Simulation summary

Lu₂Al₃P₃S₃ (space group Pmm2) by N12 → electron band mass 0.42 m0
MgAl2GeO6 (space group R-3) by BLYP → electron band mass 0.43 m0
Rh₇Ag (space group Fm-3m) by HSE06 hybrid DFT → density of states within about 0.2 eV of the Fermi energy 0.892 states/eV per atom
C7H6IN3O4S2 (space group P1) by DSH → calculated band gap 5.77 eV
HgGeTeO6 (space group P312) by RPA@r2SCAN → formation energy -1.22 eV atom⁻¹
tetradymite-type Bi₂Se₂Te by rVV10 → compression modulus 38 GPa
hexagonal iron monogermanide (space group P6/mmm) by DFT-LDA → average volume per atom 13.5 A^3/atom [expt.: FeGe (P213): volume 12.89 Å³/atom (diffraction)]
Cs4TaV3N8 (space group P-4m2) by DFT (PBEsol) → average volume per atom 18.7 A^3/atom
CoNi₇ (space group Fm-3m) by MEAM (force field) → speed of sound (longitudinal, polycrystalline) 6.000 km/s, isotropic aggregate VS 3.252 km/s, ΘD (elastic) 486.5 K
Lu₄Si₃GeO₁₄ (space group R-3m) by MS-B86bl → hole eff. mass (directional harmonic avg.) 1.425 m0, 50th-percentile optical transition energy 10.92 eV
Cu3Ag3In2 (space group R-3m), -1.5% biaxial strain in the (10-10) plane by r2SCAN meta-GGA → average volume per atom 16.1 A^3/atom
B2 RhGa by TM → density of states within about 0.2 eV of the Fermi energy 0.401 states/eV per atom, mean magnitude of the group velocity on the Fermi surface 4.781 10⁵ m/s
CoCu₆Al₇ (space group P2/m) by DFT-LDA → density of states within about 0.4 eV of the Fermi energy 0.258 states/eV per atom
TlPtPO6 (space group P312) by vdW-DF2 → calculated Eg^dir 0.776 eV
Sc₂FeAl₄Ge₂ (space group I4/mmm) by GAM → average volume per atom 16.9 A^3/atom
CrPt₂ (space group Cm) by MACE-MPA-0 (machine-learned potential) (remark: without LO-TO splitting) → ω_max(Γ) 225 cm^-1
MgTa₂Pt₄Zn (space group R-3m) by DFT (PBEsol) → formation energy -0.54 eV atom⁻¹
La₂Pt₃ZnSn₄ (space group P-4m2) by r2SCAN meta-GGA → average volume per atom 22.8 A^3/atom
Cd₇S₅Se₂ (space group C2/m) by mBEEF (remark: doubtful: it includes the strain energy of another functional's geometry) → formation energy -0.54 eV atom⁻¹
TaAu₂ (space group Cmmm), same cell size and shape as TaRh₂ by v2-sregTM → calculated band gap 0.00 eV
Ba₇Sb₃N₂ (space group I4/mmm), at p = 1.5 GPa by r2SCAN meta-GGA → a-axis length 5.311 Å, lattice constant c 29.04 Å, volumetric mass density 5.492 g/cm^3, mean NN distance 2.957 Å, shortest Ba nearest-neighbour distance 2.656 Å, longest Ba–neighbour distance in the first coordination sphere 3.014 Å
Ba₄TiRuO₈ (space group Cmmm), -1.5% [010] uniaxial strain by DFT (PBEsol) → density of states within about 0.4 eV of the Fermi energy 0.263 states/eV per atom, electron spin polarization in an energy window around EF -89.97 %, highest spin moment of any atom 1.306 μ_B, elastic strain energy 1.744 meV atom⁻¹, axial stress under uniaxial loading (tensile positive) -2.476 GPa
Nb₄CoPt₃Al₄ (space group Pm), -1.6% [010] uniaxial strain by r2SCAN meta-GGA → a-axis length 6.627 Å, b-axis lattice constant 3.708 Å, lattice constant c 7.530 Å, volumetric mass density 10.08 g/cm^3, mean NN distance 2.509 Å, shortest Pt nearest-neighbour distance 2.406 Å
Zr3TiSb4 (space group P3m1) by HSE06 hybrid DFT → calculated band gap 0.00 eV